| Crystal | Symmetry | System | Method | Remark | Result | experiment |
|---|---|---|---|---|---|---|
| CoCu | #129 | (2+2) SL | DFT-PBEsol | - | average DOS within approximately ±0.4 eV of the Fermi level 0.880 states/eV per atom; DOS spin polarization near EF -60.52 %; maximum spin magnetic moment on a single atom 1.655 μ_B | - |
| tungsten disulfide (WS2) | - | atomically thin sheet, bilayer, parallel stacking, S over S | DFT (LDA) | - | calculated minimum vertical band gap 1.897 eV | - |
| GaInSe2 | - | atomically thin sheet, bilayer, one layer rotated by 180°, Se directly above In | PBE+D3(BJ) | doubtful | CBM depth below vacuum 4.67 eV | - |
| tantalum disulfide (TaS2) | - | atomically thin sheet | DFT-r2SCAN | - | work function Φ 5.11 eV | - |
| HfMoSi4TiW | #25 | (1+1) SL | DFT-PBEsol | - | average volume per atom 15.1 Å^3/atom | - |
| CGeSi6Sn4 | #6 | (1+1) SL | WC | - | calculated bandgap energy 0.00 eV | - |
| GaInO2 | - | atomically thin sheet, 2L, θ = 180°, O-over-hollow registry | HSE03 | doubtful | E_vac − E_VBM 7.88 eV | - |
| face-centered cubic lithium | - | - | DFT-PBEsol | - | average volume per atom 20.0 Å^3/atom | volume = 21.35 Å³/atom (diffraction) |